DFT results

[HSE06 fit to orders] barium monoferrite [Cmc21, orthorhombic], transition: Néel: mean-field Néel temperature by the fit to orders in HSE06 = 1208 K, Curie-Weiss temperature by the fit to orders in HSE06 = -1219 K, magnon bandwidth by the fit to orders in HSE06 = 126 meV, magnon speed by the fit to orders in HSE06 = 35.1 km/s
[HSE06 fit to orders] MnIrO4 [I41md, tetragonal], transition: Néel: mean-field Néel temperature by the fit to orders in HSE06 = 281 K, Curie-Weiss temperature by the fit to orders in HSE06 = -302 K, magnon bandwidth by the fit to orders in HSE06 = 129 meV, magnon speed by the fit to orders in HSE06 = 18.4 km/s
[HSE06 fit to orders] Na2Ni7O14 [P-1, triclinic], transition: Néel: mean-field Néel temperature by the fit to orders in HSE06 = 12 K, Curie-Weiss temperature by the fit to orders in HSE06 = -8 K, magnon bandwidth by the fit to orders in HSE06 = 5 meV, magnon speed by the fit to orders in HSE06 = 1.5 km/s
[HSE06 fit to orders] Ba8Mn8O21 [Pm, monoclinic], transition: Néel: mean-field Néel temperature by the fit to orders in HSE06 = 390 K, Curie-Weiss temperature by the fit to orders in HSE06 = -317 K, magnon bandwidth by the fit to orders in HSE06 = 45 meV, magnon speed by the fit to orders in HSE06 = 11.5 km/s
[HSE06 fit to orders] YMoO3 [Pnma, orthorhombic], transition: Néel: mean-field Néel temperature by the fit to orders in HSE06 = 397 K, Curie-Weiss temperature by the fit to orders in HSE06 = -430 K, magnon bandwidth by the fit to orders in HSE06 = 69 meV, magnon speed by the fit to orders in HSE06 = 27.2 km/s
[HSE06 fit to orders] grattarolaite (Fe3O3(PO4)) [R3m], transition: Néel: mean-field Néel temperature by the fit to orders in HSE06 = 482 K, Curie-Weiss temperature by the fit to orders in HSE06 = -812 K, magnon bandwidth by the fit to orders in HSE06 = 62 meV, magnon speed by the fit to orders in HSE06 = 21.5 km/s
[HSE06 fit to orders] SrCo2V2O8 [I41cd], transition: Néel: mean-field Néel temperature by the fit to orders in HSE06 = 54 K, Curie-Weiss temperature by the fit to orders in HSE06 = -43 K
[HSE06 fit to orders] Cu(IO3)2 [P21], transition: Néel: mean-field Néel temperature by the fit to orders in HSE06 = 4 K, Curie-Weiss temperature by the fit to orders in HSE06 = 1 K, magnon bandwidth by the fit to orders in HSE06 = 4 meV, magnon speed by the fit to orders in HSE06 = 1.0 km/s; vs measured: Curie-Weiss temperature -2.5 K (fitted from 8 to 300 K, by magnetic susceptibility, on a powder)